Simulation summary

[GGA-PBEsol] Hf5Ni3 (P4/mmm) (remark: without LO-TO splitting): highest optical phonon frequency at Γ = 166 cm^-1
[r2SCAN+D3(BJ)] BaPtSO₆ (#149) (remark: without LO-TO splitting): highest optical phonon frequency at Γ = 749 cm^-1
[AM05] Cu₂ZnBr₄ (#111), at 4.5 gigapascals (remark: without LO-TO splitting): highest optical phonon frequency at Γ = 235 cm^-1
[GGA-PBEsol] Zr₂AuB₂ (#65) (remark: without LO-TO splitting): highest optical phonon frequency at Γ = 918 cm^-1
[HSE06 hybrid DFT] ordered LiBeP₀.₅Sb₀.₅ (#99) (remark: without LO-TO splitting): highest optical phonon frequency at Γ = 561 cm^-1
[GGA-PBEsol] ordered ZrW₀.₅Mo₁.₅ (#166) (remark: without LO-TO splitting): highest optical phonon frequency at Γ = 324 cm^-1
[GGA-PBEsol] Ca₂LaNbO₆ (#12) (remark: without LO-TO splitting): highest optical phonon frequency at Γ = 743 cm^-1
[HSE06 hybrid DFT] PtNi₂Ga (#123) (remark: without LO-TO splitting): highest optical phonon frequency at Γ = 238 cm^-1
[HSE06 hybrid DFT] rubidium ozonide (#4) (remark: doubtful: it relaxed to a cell whose proportions differ from the given one's by over 8%; without LO-TO splitting): highest optical phonon frequency at Γ = 1138 cm^-1
[r2SCAN+D3(BJ)-ATM] SrAgSCl (#129), ε_[001] = -2.4%, uniaxial (remark: without LO-TO splitting): highest optical phonon frequency at Γ = 274 cm^-1
[SevenNet-l3i5+D3(BJ) (machine-learned potential)] TeSe₂ (#5), ε_[010] = +1.6%, uniaxial (remark: doubtful: it relaxed to a cell whose proportions differ from the given one's by over 8%; without LO-TO splitting): highest optical phonon frequency at Γ = 187 cm^-1
[r2SCAN meta-GGA] Li₃ClI₂ (#44) (remark: without LO-TO splitting): highest optical phonon frequency at Γ = 355 cm^-1
[MACE-MPA-0+D3(BJ) (machine-learned potential)] VIn₃O₄Cl₄ (#42) (remark: without LO-TO splitting): highest optical phonon frequency at Γ = 597 cm^-1
[r2SCAN meta-GGA] Zn₆TiO₈ (#225), ε_[111] = -1.5%, uniaxial (remark: without LO-TO splitting): highest optical phonon frequency at Γ = 633 cm^-1
[SevenNet-l3i5 (machine-learned potential)] SrMgGaAl₂ (#44) (remark: without LO-TO splitting): highest optical phonon frequency at Γ = 268 cm^-1
[PET-OMAD-S (machine-learned potential)] Al5N2P3 (R3m) (remark: without LO-TO splitting): highest optical phonon frequency at Γ = 681 cm^-1
[r2SCAN meta-GGA] NiPtSb2 (P-3m1) (remark: without LO-TO splitting): highest optical phonon frequency at Γ = 228 cm^-1
[PET-OMAD-S (machine-learned potential)] BaCa₂S₃ (#71) (remark: without LO-TO splitting): highest optical phonon frequency at Γ = 305 cm^-1
[PET-OMat-S (machine-learned potential)] Au₂AgPd₂Sn (#115) (remark: without LO-TO splitting): highest optical phonon frequency at Γ = 176 cm^-1
[GGA-PBEsol] infinite-layer SrCuO₂ (#123), [100] axis strained by +2.25%, remaining dimensions unchanged (remark: without LO-TO splitting): highest optical phonon frequency at Γ = 511 cm^-1 [observed: unstrained SrCuO2 (Cmcm): highest zone-centre phonon 580 cm⁻¹ (single crystal, polarized far-infrared reflectivity fit)]
[PET-MAD-S 1.6 (machine-learned potential)] LaAuS2 (R-3m) (remark: without LO-TO splitting): highest optical phonon frequency at Γ = 392 cm^-1
[GGA-PBEsol] In2Al2N3Sb (Pm), +1.5% biaxial strain in the (100) plane (remark: without LO-TO splitting): highest optical phonon frequency at Γ = 691 cm^-1
[PET-OMat-S (machine-learned potential)] TaPdAl (#107) (remark: without LO-TO splitting): highest optical phonon frequency at Γ = 327 cm^-1
[PET-OMat-S (machine-learned potential)] TaCr₂SiC₄ (#156), at 4.5 gigapascals (remark: without LO-TO splitting): highest optical phonon frequency at Γ = 737 cm^-1
[r2SCAN meta-GGA] YAuGa (#186), keeping the YAuSi lattice (remark: without LO-TO splitting): highest optical phonon frequency at Γ = 227 cm^-1
[GGA-PBEsol] ScY₂Ga₂N₅ (#160) (remark: without LO-TO splitting): highest optical phonon frequency at Γ = 682 cm^-1
[r2SCAN+D3(BJ)] NbSe₂Br₂ (#2) (remark: without LO-TO splitting): highest optical phonon frequency at Γ = 348 cm^-1
[GGA-PBEsol] VSi (Pnma), on the lattice of TiSi (remark: without LO-TO splitting): highest optical phonon frequency at Γ = 406 cm^-1
[r2SCAN meta-GGA] ordered In₀.₅Al₀.₅As₀.₅P₀.₅ (#115) (remark: without LO-TO splitting): highest optical phonon frequency at Γ = 410 cm^-1
[GGA-PBEsol] BaIn₂ (#74), (001) in-plane biaxial strain of +1.5% (remark: without LO-TO splitting): highest optical phonon frequency at Γ = 141 cm^-1
[r2SCAN meta-GGA] ScInS₃ (#11), keeping the ScInSe₃ lattice (remark: without LO-TO splitting): highest optical phonon frequency at Γ = 352 cm^-1
[optB88-vdW] ZrAuCd2 (P4/mmm) (remark: without LO-TO splitting): highest optical phonon frequency at Γ = 179 cm^-1